Simulation summary

Task: estimate the PBEsol result for trigonal TiSi$_{2}$C$_{3}$ in P3m1, no. 156.
Answer: conduction-band effective mass 0.89 m0

Task: estimate the PET-OMat-S (machine-learned potential) result for a sheet of C (+1.2% biaxial strain in its plane).
Answer: elastic strain energy 9.451 meV/atom and mean in-plane 2D stress (positive = tensile) 4.664 N/m

Task: estimate the PET-OMAD-S (machine-learned potential) result for tetragonal ZrZn$_{4}$Sb$_{2}$As$_{2}$ in P4/mmm, no. 123 (under biaxial strain of +3% in the (001) plane).
Answer: elastic strain energy 11.19 meV/atom and direction-averaged in-plane stress σ$_{ip}$ (positive for tension) 2.611 GPa

Task: estimate the GLLB-SC result for a sheet of WMoO6 (-1% biaxial strain in its plane).
Answer: hole effective mass (harmonic mean over directions) 1.242 m0

Task: estimate the PBEsol result for spinel zinc ferrite (FM).
Answer: spin polarisation of the electronic states near the Fermi level -5.86 %

Task: estimate the GFN1-xTB (tight binding) result for Ga3SbN4 in P3m1.
Answer: cell volume per atom 13.6 Å^3/atom

Q: What does PBEsol give for tetragonal HgCdTe$_{2}$ in P$\bar{4}$m2, no. 115 (remark: without LO-TO splitting)?
A: The highest optical phonon frequency at Γ is 148 cm^-1.

Q: What does MACE-MPA-0 (machine-learned potential) give for orthorhombic SnCuAg$_{2}$ in Pmm2, no. 25 (under biaxial strain of -2% in the (001) plane)?
A: The elastic strain energy is 3.910 meV/atom and the direction-averaged in-plane stress σ$_{ip}$ (positive for tension) is -1.773 GPa.

Task: estimate the PBE result for tetragonal niobium phosphide (NbP) in I4$_{1}$md, no. 109 (under biaxial strain of -3% in the (001) plane).
Answer: cell volume per atom 15.5 Å^3/atom

Task: estimate the PBEsol result for hcp Ir in P63/mmc (-3% biaxial strain in the (0001) plane).
Answer: cell volume per atom 13.6 Å^3/atom
As measured, unstrained Ir (Fm-3m) has a volume of 14.15 Å³/atom (diffraction).

Task: estimate the r2SCAN+D3(BJ) result for β-copper mercury iodide.
Answer: theoretical band gap E$_{g}$ 0.93 eV
Experimentally, Cu2HgI4 (I-42m) has a band gap of 1.96 eV (film, optical measurement).

Task: estimate the MACE-MPA-0 (machine-learned potential) result for Cd2In2O5 in P63/mmc.
Answer: cell volume per atom 15.3 Å^3/atom

Q: What does MACE-MPA-0 (machine-learned potential) give for B1 titanium monoxide?
A: The polycrystalline longitudinal sound velocity is 7.541 km/s, the transverse elastic wave velocity in the polycrystal is 3.593 km/s and the Debye characteristic temperature from elastic data is 564.9 K.
When it is measured, the Debye temperature is 612 K (cubic).

Task: estimate the PBEsol result for RbAgIn2Br8 in P-1 (remark: doubtful).
Answer: hole effective mass (harmonic mean over directions) 1.536 m0

Q: What does HSE06@PBE give for bridgmanite (magnesium metasilicate) (-0.75% [100] uniaxial strain)?
A: The theoretical band gap E$_{g}$ is 7.93 eV.
Measurements on unstrained MgSiO3 (enstatite, Pbca) find a band gap of 8.8 eV (300 K, normal-incidence specular reflectance).

Task: estimate the PBEsol result for MnFeNi6 in P4/mmm.
Answer: electronic density of states near the Fermi level (within about 0.2 eV) 0.732 states/eV per atom, spin polarisation of the electronic states near the Fermi level -30.08 % and largest local magnetic moment (spin contribution) 3.046 μ_B

Q: What does PBEsol give for HfSi2GeO8 in Pm?
A: The hole effective mass (harmonic mean over directions) is 5.695 m0, the G$_{VRH}$ is 32.68 GPa, the VRH Young's modulus is 70.90 GPa, the isotropic Poisson ratio (VRH) is 0.085 and the polycrystalline longitudinal sound velocity is 4.079 km/s.

Task: estimate the PBEsol result for tetragonal TaZrBa$_{2}$O$_{6}$ in P4/mmm, no. 123 (remark: without LO-TO splitting).
Answer: highest optical phonon frequency at Γ 659 cm^-1

Task: estimate the r2SCAN result for cubic ZnLi in Pm$\bar{3}$m, no. 221.
Answer: bulk modulus K 38 GPa

Task: estimate the LDA result for platinum (Pt).
Answer: C$_{44}$ 83.98 GPa
As measured, it has a C44 of 76 GPa (fcc).

Task: estimate the PET-OMat-S (machine-learned potential) result for tetragonal V$_{2}$YCsO$_{6}$ in P4/mmm, no. 123 (remark: without LO-TO splitting).
Answer: highest optical phonon frequency at Γ 766 cm^-1

Q: What does r2SCAN give for HgSbS2 in P3m1 (on the lattice of HgSbSe2) (remark: doubtful)?
A: The electronic density of states near the Fermi level (within about 0.2 eV) is 0.725 states/eV per atom and the average Fermi velocity is 1.987 10⁵ m/s.

Q: What does PET-MAD-S 1.6 (machine-learned potential) give for C54 titanium disilicide in Fddd, no. 70 (under biaxial strain of -2.4% in the (010) plane)?
A: The cell volume per atom is 13.3 Å^3/atom.
Experimentally, unstrained TiSi2 (Fddd) has a volume of 14.14 Å³/atom (diffraction).

Task: estimate the PBE result for hexagonal FeI$_{3}$O$_{9}$ in P6$_{3}$, no. 173 (remark: not the ground state).
Answer: largest local magnetic moment (spin contribution) 3.971 μ_B
When it is measured, the ordered moment is 4.08 μB (for Fe, 1.6 K, neutron powder diffraction).

Q: What does r2SCAN give for tetragonal HZO (HfZrO$_{4}$) in P$\bar{4}$m2, no. 115 (remark: doubtful)?
A: The hole effective mass (harmonic mean over directions) is 1.308 m0.

Task: estimate the LDA result for WO3 in Cmcm.
Answer: conduction-band effective mass 0.36 m0
Experiment gives WO3 (P21/c) an electron mass of 0.9 m_e (298 K, approximate value).

Task: estimate the GFN1-xTB (tight binding) result for trigonal Ga$_{2}$PAs in P3m1, no. 156 (remark: without LO-TO splitting).
Answer: highest optical phonon frequency at Γ 327 cm^-1

Q: What does PBEsol give for cubic SnCdRh$_{2}$ in Fm$\bar{3}$m, no. 225 (P = 2.5 GPa)?
A: The theoretical band gap E$_{g}$ is 0.00 eV.

Task: estimate the WC result for monoclinic Al$_{4}$P$_{2}$AsSb in Cm, no. 8.
Answer: theoretical direct band gap 0.855 eV

Task: estimate the PET-OMAD-S (machine-learned potential) result for orthorhombic Hf$_{2}$GeSiO$_{8}$ in Pmmm, no. 47.
Answer: lowest q = 0 optical phonon frequency ν$_{opt}$ (minus sign if imaginary) -63.75 cm^-1

Task: estimate the r2SCAN result for YScInN3 in P3m1.
Answer: conduction-band effective mass 0.49 m0

Task: estimate the HSE06 result for hexagonal TaSSe in P$\bar{6}$m2, no. 187.
Answer: theoretical band gap E$_{g}$ 0.00 eV
Experimentally, TaSSe (phase not stated) has a band gap of 0 eV (a metal, no gap).